Computed values

tetragonal TlLiSe2 (I-42d) / GGA-PBEsol / heat of formation -0.59 eV/atom
rhombohedral Hf2CB (R-3m) / r²SCAN (remark: doubtful: it includes the strain energy of another functional's geometry) / heat of formation -0.80 eV/atom
tetragonal Ag2BaS2 (I4/mmm) / PET-OMat-S (machine-learned potential) / heat of formation -0.85 eV/atom
orthorhombic Ru2Ti (Cmmm) / GGA-PBEsol / heat of formation -0.26 eV/atom
rhombohedral GaInNAs (R3m) / LAK (remark: doubtful: it includes the strain energy of another functional's geometry) / heat of formation 0.11 eV/atom
AlScIn2N4 (I-4m2) / MACE-MPA-0 (machine-learned potential) / heat of formation -0.55 eV/atom
HfTi3B8 (P6/mmm) / GGA-PBEsol / heat of formation -1.10 eV/atom
tetragonal NbHfGe2 (P4/mmm) / r²SCAN / heat of formation -0.40 eV/atom
cubic Ba3K (Fm-3m) / LDA / heat of formation 0.13 eV/atom
trigonal Sn2CaGe2 (P-3m1) / GGA-PBEsol / heat of formation -0.25 eV/atom
tetragonal ZnSr2As2 (I4/mmm) / PET-MAD-S 1.6 (machine-learned potential) / heat of formation -1.06 eV/atom
trigonal InScN2 (P3m1) / r²SCAN / heat of formation -1.03 eV/atom
trigonal TiSi3C4 (P3m1) / GGA-PBEsol / heat of formation -0.17 eV/atom
B2 RuTi (Pm-3m) / PBEsol+SOC / heat of formation -0.75 eV/atom; vs experimental value: formation enthalpy -154 kJ/mol, or -0.7981 eV/atom (calorimetry)
orthorhombic AgMo (Pmma) / PW91 / heat of formation 0.49 eV/atom
CdIn (Fd-3m) / r²SCAN / heat of formation 0.08 eV/atom
tetragonal Ga2InAs3 (I-4m2) / PBE+D3(BJ) / heat of formation -0.25 eV/atom
trigonal Ag2AuSb (P3m1) / SCAN (remark: doubtful: it includes the strain energy of another functional's geometry) / heat of formation 0.15 eV/atom
tetragonal VZrC2 (P4/mmm) / SCAN (remark: doubtful: it includes the strain energy of another functional's geometry) / heat of formation -0.57 eV/atom
TaHfC2 (P4/mmm) / PET-MAD-S 1.6 (machine-learned potential) / heat of formation -0.93 eV/atom
tetragonal Sc2BC2 (I4/mmm) / GGA-PBE (remark: doubtful: it includes the strain energy of another functional's geometry) / heat of formation -0.62 eV/atom
SbAl2P2As (P3m1) / GGA-PBEsol / heat of formation -0.16 eV/atom
scheelite WSrO4 (I4_1/a) / LDA / heat of formation -3.05 eV/atom; vs experimental value: formation enthalpy -1639 kJ/mol, or -2.832 eV/atom (298 K, Barin's thermochemical tables)
AgCuAl2 (P-6m2) / PET-OMAD-S (machine-learned potential) / heat of formation -0.10 eV/atom